CaCuMg6O8 [P4/mmm] / r²SCAN / Curie point Tc: 102 K / spin-wave stiffness constant D: 87 meV Å² / exchange stiffness constant Aex: 0.22 pJ/m
Pd2OF2 [No. 141], holes / HSE06+SOC (remark: The holes are so heavy that they may hop rather than move in bands, which the calculation assumes) / thermoelectric power at 900 K and a carrier density of 1e+18 cm⁻³: 886 uV/K / thermoelectric power at 900 K and a carrier density of 1e+19 cm⁻³: 687 uV/K / thermoelectric power at 900 K and a carrier density of 1e+20 cm⁻³: 489 uV/K / thermoelectric power at 900 K and a carrier density of 1e+21 cm⁻³: 290 uV/K
Ba2Pd3Au [No. 166] / r²SCAN / electric field gradient Vzz at Au: -34.9 ×10²¹ V/m² / electric field gradient asymmetry η at the gold nucleus: 0.00 / absolute value of the nuclear quadrupole coupling constant of gold: 462 MHz / highest NQR transition frequency for Au: 231 MHz
Ba3Sr2Ti5O15 [No. 12], r²SCAN-relaxed geometry / G₀W₀@r2SCAN, plus r2SCAN's shift by spin-orbit coupling / theoretical Eg (direct): 3.37 eV; vs measured: Ba0.6Sr0.4TiO3 (alloy, Pm-3m): smallest direct gap = 3.55 eV (film, optical transmission)
Mg3In2S6 [R3] / r2SCAN+rVV10 / root mean square atomic displacement (Mg, ∥ c, 298 K): 0.130 angstrom / 298 K rms displacement ⟨u_⊥c²⟩^(1/2) of magnesium atoms: 0.118 angstrom / root mean square atomic displacement (In, ∥ c, 298 K): 0.117 angstrom / 298 K rms displacement ⟨u_⊥c²⟩^(1/2) of indium atoms: 0.118 angstrom / root mean square atomic displacement (S, ∥ c, 298 K): 0.123 angstrom / 298 K rms displacement ⟨u_⊥c²⟩^(1/2) of sulfur atoms: 0.116 angstrom
SnO(SO4) [No. 15], temperature: 300 K / r²SCAN / median vg of heat-carrying phonons along the direction of lowest κ: 1.7 km/s / median phonon lifetime (heat-carrying modes, minimum-κ direction): 5.2 ps
TiAuGa2 [No. 123] / r²SCAN / absolute value of the nuclear quadrupole coupling constant of gold: 244 MHz / highest NQR transition frequency for Au: 122 MHz
YBi2MnO6 [P1] / r2SCAN+SOC / orbital magnetic moment of manganese with spins along [0.71 0.60 1]: -0.026 μB / orbital magnetic moment of manganese with spins along [1 −0.06 −0.40]: -0.004 μB